Calculated properties

crystal  space group  case  theory  remark  result  experiment
HfV₃N₄  P4/mmm, no. 123  -  r2SCAN  -  D(E) averaged from about 0.2 eV below to about 0.2 eV above E_F 0.800 states/eV per atom; G_Hill 157.0 GPa; isotropic Young's modulus in the Voigt–Reuss–Hill (VRH) scheme 398.6 GPa; elastic tensor component C11 497.6 GPa; elastic tensor component C12 238.4 GPa; elastic tensor component C13 146.0 GPa  -
half-Heusler TiCoSb  F-43m  -  WC  -  V/N 16.5 Å³/atom  -
B1 potassium bromide  -  -  PBE  -  calculated lowest direct bandgap 4.306 eV  band gap 7.4 eV
ScAlN₂  P4̄m2, no. 115  -  PBEsol  -  ρ_calc 3.378 g/cm^3; nearest-neighbor distance averaged over all atoms 1.967 Å; unit cell dimension a 3.252 Å; unit-cell parameter c 4.644 Å; mean distance d_avg of the 4 nearest atoms from the Sc site 2.068 Å  -
cubic boron phosphide  -  -  PET-OMAD-S (machine-learned potential)  -  directionally averaged lattice thermal conductivity κ_L at room temperature 448.6 W m-1 K-1; isotropic average of the lattice thermal conductivity tensor at room temperature in the absence of isotopic disorder 497.2 W m-1 K-1  thermal conductivity 4.6 W/(cm K) (zincblende)
PtAu  R3̄m, no. 166  -  r2SCAN  -  V/N 16.3 Å³/atom  -
ε-TiH2  I4/mmm  +3.38% shear strain between [001] and [110]  PBEsol  without LO-TO splitting  highest Γ-point phonon frequency 1371 1/cm  -
AlBAs₂  P3m1, no. 156  -  GW (G0W0 from PBE)  -  calculated lowest direct bandgap 1.083 eV  -
cubic gallium arsenide  -  -  GW (G0W0 from PBEsol)  -  calculated E_g 1.16 eV  band gap 1.42 eV (sphalerite, 298 K)
NbGa₃  I4/mmm, no. 139  -  PBEsol  -  D(E) averaged from about 0.2 eV below to about 0.2 eV above E_F 0.160 states/eV per atom; mean carrier speed at the Fermi energy 3.507 10⁵ m/s; G_Hill 97.48 GPa; isotropic Young's modulus in the Voigt–Reuss–Hill (VRH) scheme 236.8 GPa; elastic tensor component C11 260.7 GPa; elastic tensor component C12 109.4 GPa  -
MgCd₂S₃  P3m1, no. 156  -  PET-OMAD-S (machine-learned potential)  -  bulk modulus B_0 58 GPa  -
cubic silver(I) oxide  Pn3̄m, no. 224  P = 12 GPa  PBEsol  -  V/N 15.6 Å³/atom  Ag2O (Pn-3m) at ambient pressure: volume 17.50 Å³/atom (diffraction)